DFT results

When FeGa<sub>2</sub>Si in P6<sub>3</sub>/mmc, No. 194 (-3.6% biaxial strain in the (0001) plane, other dimensions held) is calculated with WC, the density of states within about 0.2 eV of the Fermi level is 0.386 states/eV per atom, the energy relative to the unstrained cell is 47.54 meV/atom and the mean in-plane stress, positive in tension is -17.39 GPa. We ran HSE06 hybrid DFT on HgTe in F-43m (-1.5% biaxial strain in the (001) plane) and found that its volume is 35.0 Å³ per atom. Experiment gives unstrained HgTe (F-43m) a volume of 33.85 Å³/atom (diffraction). When YAu<sub>2</sub>AgGa<sub>2</sub> in P-3m1, No. 164 is calculated with MACE-MPA-0 (machine-learned potential), the formation energy is -0.52 eV per atom. When In<sub>2</sub>AlN<sub>3</sub> in P3m1, No. 156 (-1.5% uniaxial strain along [0001]) is calculated with DFT (PBEsol), the volume is 13.6 Å³ per atom. When YPd<sub>2</sub>Al in P6<sub>3</sub>/mmc, No. 194 (at 6 GPa) is calculated with r2SCAN meta-GGA, the lattice constant a is 4.290 Å, the lattice constant c is 8.953 Å, the density is 7.652 g/cm³, the mean distance to the nearest neighbour is 2.660 Å, the shortest distance from Y to its first shell of neighbours is 2.908 Å and the longest distance from Y to its first shell of neighbours is 2.953 Å. Experimentally, YPd2Al (P63/mmc) at ambient pressure has a = 4.339, c = 9.105 Å (single crystal, single-crystal X-ray diffraction). When Sc<sub>2</sub>MoO<sub>6</sub> in I-42m, No. 121 is calculated with vdW-DF-cx, the mean electron effective mass is 2.36 electron masses. When CaF2 in Fm-3m (+1.5% uniaxial strain along [110]) is calculated with PET-OMat-S (machine-learned potential), the volume is 14.1 Å³ per atom. In the lab, unstrained CaF2 (Fm-3m) shows a volume of 13.59 Å³/atom (diffraction). We ran DFT (PBEsol) on ordered Co<sub>2</sub>Si<sub>0.5</sub>Ge<sub>0.5</sub> in Imma, No. 74 and found that its density is 8.150 g/cm³, its mean distance to the nearest neighbour is 2.278 Å, its lattice constant a is 4.874 Å, its lattice constant b is 4.879 Å, its lattice constant c is 11.53 Å and its mean distance from the Co site to its first shell of neighbours is 2.438 Å. We ran DFT (PBEsol) on ScAlTe3 in P21/m (remark: doubtful) and found that its hole mass (harmonic mean over directions) is 1.116 m_e. We ran r²SCAN+SOC on TiAlSi in P-62m, No. 189 (on the lattice of ScAlSi) and found that its density of states within about 0.2 eV of the Fermi level is 0.788 states/eV per atom. We ran SevenNet-l3i5+D3(BJ) (machine-learned potential) on Mg2CdHgTe4 in P3m1 and found that its volume is 34.1 Å³ per atom. We ran DFT (PBEsol) on ordered Zn<sub>0.25</sub>Hg<sub>0.75</sub>S in Amm2, No. 38 and found that its volume is 24.9 Å³ per atom. We ran HSE06 hybrid DFT on chromium hexafluoride in R-3, No. 148 (at 4 GPa) and found that its calculated smallest direct gap is 3.278 eV. We ran PET-OMat-S (machine-learned potential) on CsNaLi2Te2 in P4mm and found that its shear modulus (Hill average) is 7.57 GPa, its Young's modulus (Hill average) is 19.42 GPa, its elastic constant C11 is 35.34 GPa, its elastic constant C12 is 2.32 GPa, its elastic constant C13 is 9.53 GPa and its elastic constant C33 is 21.64 GPa. When Lu<sub>3</sub>TaN<sub>4</sub> in Cmmm, No. 65 is calculated with PET-OMAD-S (machine-learned potential), the formation energy is -1.62 eV per atom. When vanadium disulfide in R-3m, No. 166 (+0.8% biaxial strain in the (0001) plane) is calculated with rVV10, the density of states within about 0.2 eV of the Fermi level is 0.552 states/eV per atom, the mean Fermi velocity is 3.128 10⁵ m/s, the spin polarisation near the Fermi level is 2.77 %, the largest spin moment on one atom is 0.561 μB, the energy relative to the unstrained cell is 0.131 meV/atom and the mean in-plane stress, positive in tension is 0.492 GPa.